| Crystal | Space group | Case | Method | Remark | Result | experiment |
|---|---|---|---|---|---|---|
| TmIn3 | Pm-3m | - | AM05 | - | a-axis length 4.533 Å | a = 4.455 Å (diffraction) |
| BaO5Sm2Zn | Pnma, orthorhombic | - | BLYP | - | a-axis length 12.808 Å; b lattice parameter 5.916 Å; c 7.382 Å | a = 12.575, b = 5.804, c = 7.198 Å (diffraction, on the paper's own axes) |
| karrooite (MgO5Ti2) | - | - | DFT-r2SCAN | - | energy of cohesion 6.44 eV/atom | - |
| Re4Si7 | Cm | on the r2SCAN structure | PBEsol-1/2 | - | theoretical min. direct gap 0.53 eV | ReSi1.75 (alloy, triclinic, P1): smallest direct gap 0.36 eV (298 K, optical measurements) |
| half-Heusler BiErPd | - | - | MS2 | - | a-axis length 6.581 Å | a = 6.595 Å (300 K, powder X-ray diffraction) |
| Ge3La5 | P6_3/mcm, hexagonal | - | PBE0 | - | enthalpy of formation -0.85 eV/atom | - |
| HPd | Fm-3m, cubic | - | DFT (LDA) | - | volume per atom 8.2 Å³ per atom | volume 8.12 Å³/atom (diffraction) |
| CdI6Tl4 | P4/mnc, tetragonal | - | B3LYP | it relaxed far from the starting structure | theoretical band gap E_g 3.54 eV | optical gap 2.8 eV (at an unstated temperature) |
| chalcopyrite AgFeSe2 | I-42d, tetragonal | - | DFT-PBE | - | volume per atom 24.1 Å³ per atom | - |
| Ba3MgO9Ta2 | P-3m1, trigonal | - | DFT-PBE | - | volume per atom 14.0 Å³ per atom | volume 13.65 Å³/atom (diffraction) |
| LaOBr | P4/nmm | - | BEEF-vdW | - | volume per atom 24.5 Å³ per atom | volume 21.07 Å³/atom (diffraction) |
| zinc-blende GaSb | F-43m | on the r2SCAN+rVV10 structure | DD-r2SCANH with spin-orbit coupling | - | theoretical band gap E_g 0.57 eV | band gap 0.7 eV (ZnS type, 298 K) |